{"formula": "LaHfO2N", "sg": "I212121", "xc": "r²SCAN", "band-gap shift per unit pressure [meV/GPa]": 7.4, "computed band gap volume deformation potential [eV]": -1.36, "computed aV (lowest direct gap) [eV]": -1.54, "K [GPa]": 184}
{"formula": "Bi2Sn2Se5", "sg": "P-3m1", "xc": "r2SCAN+rVV10", "band-gap shift per unit pressure [meV/GPa]": -78.2, "computed band gap volume deformation potential [eV]": 2.94, "K [GPa]": 37.6}
{"formula": "ordered Mg0.5Cd0.5O", "sg": "Pmmn", "xc": "r²SCAN", "band-gap shift per unit pressure [meV/GPa]": 24.1, "computed band gap volume deformation potential [eV]": -3.72, "computed aV (lowest direct gap) [eV]": -4.74, "K [GPa]": 154}
{"formula": "Sb2S3", "sg": "P-1", "xc": "r2SCAN+rVV10", "band-gap shift per unit pressure [meV/GPa]": -164, "computed band gap volume deformation potential [eV]": 2.38, "computed aV (lowest direct gap) [eV]": 2.16, "K [GPa]": 14.5, "lab value": "Sb2S3 (Pnma): pressure slope of the gap -70 meV/GPa, bulk modulus 27.2 GPa (300 K, synchrotron powder XRD)"}
{"formula": "half-Heusler NbIrGe", "sg": "F-43m", "xc": "r²SCAN", "band-gap shift per unit pressure [meV/GPa]": -3.4, "computed band gap volume deformation potential [eV]": 0.70, "computed aV (lowest direct gap) [eV]": 0.37, "K [GPa]": 205}
{"formula": "GdGaGe2O7", "sg": "P21/c", "xc": "r²SCAN", "band-gap shift per unit pressure [meV/GPa]": 38.4, "computed band gap volume deformation potential [eV]": -5.30, "computed aV (lowest direct gap) [eV]": -4.82, "d ln M/d ln V": 0.01, "K [GPa]": 138}
{"formula": "Ag3WO3F3", "sg": "R3", "xc": "r²SCAN", "band-gap shift per unit pressure [meV/GPa]": -13.7, "computed band gap volume deformation potential [eV]": 0.70, "computed aV (lowest direct gap) [eV]": 1.04, "K [GPa]": 51.3}
{"formula": "AgCuCrF6", "sg": "C2/c", "xc": "r2SCAN+U", "band-gap shift per unit pressure [meV/GPa]": -64.6, "computed band gap volume deformation potential [eV]": 2.87, "computed aV (lowest direct gap) [eV]": 2.86, "d ln M/d ln V": 0.07, "K [GPa]": 44.5}
{"formula": "CsPb3Br7", "sg": "C2/m", "xc": "r2SCAN+rVV10", "band-gap shift per unit pressure [meV/GPa]": -42.7, "computed band gap volume deformation potential [eV]": 0.95, "computed aV (lowest direct gap) [eV]": 1.32, "K [GPa]": 22.2}
{"formula": "wakefieldite-(Nd) (NdVO4)", "xc": "r²SCAN", "remark": "4f levels left out", "band-gap shift per unit pressure [meV/GPa]": 8.6, "computed band gap volume deformation potential [eV]": -1.08, "computed aV (lowest direct gap) [eV]": -1.08, "K [GPa]": 125, "lab value": "pressure slope of the gap 11.2 meV/GPa (zircon, single crystal, 298 K, direct gap, up to 4.7 GPa, optical absorption)"}
{"formula": "C11H12N2O", "sg": "P21", "xc": "r2SCAN+rVV10", "band-gap shift per unit pressure [meV/GPa]": -80.3, "computed band gap volume deformation potential [eV]": 1.00, "computed aV (lowest direct gap) [eV]": 0.92, "K [GPa]": 12.4}
{"formula": "MgWO3(TeO3)", "sg": "R3", "xc": "r2SCAN+rVV10", "band-gap shift per unit pressure [meV/GPa]": -43.8, "computed band gap volume deformation potential [eV]": 1.90, "computed aV (lowest direct gap) [eV]": 2.73, "K [GPa]": 43.3}
{"formula": "Sr3CaMn2O5S2", "sg": "I-4m2", "xc": "r²SCAN", "band-gap shift per unit pressure [meV/GPa]": 10.1, "computed band gap volume deformation potential [eV]": -0.93, "computed aV (lowest direct gap) [eV]": -0.50, "d ln M/d ln V": 0.21, "K [GPa]": 92.2}
{"formula": "BaBiO(BO3)", "sg": "C2/m", "xc": "r²SCAN", "band-gap shift per unit pressure [meV/GPa]": 9.3, "computed band gap volume deformation potential [eV]": -0.45, "computed aV (lowest direct gap) [eV]": -1.23, "K [GPa]": 48.4}
{"formula": "La2SiO4(CN2)", "sg": "P-1", "xc": "r²SCAN", "band-gap shift per unit pressure [meV/GPa]": 21.3, "computed band gap volume deformation potential [eV]": -1.71, "computed aV (lowest direct gap) [eV]": -1.72, "K [GPa]": 80.3}
{"formula": "NaH6TeO6F", "sg": "R3", "xc": "r2SCAN+rVV10", "band-gap shift per unit pressure [meV/GPa]": 51.9, "computed band gap volume deformation potential [eV]": -2.10, "computed aV (lowest direct gap) [eV]": -1.86, "K [GPa]": 40.5}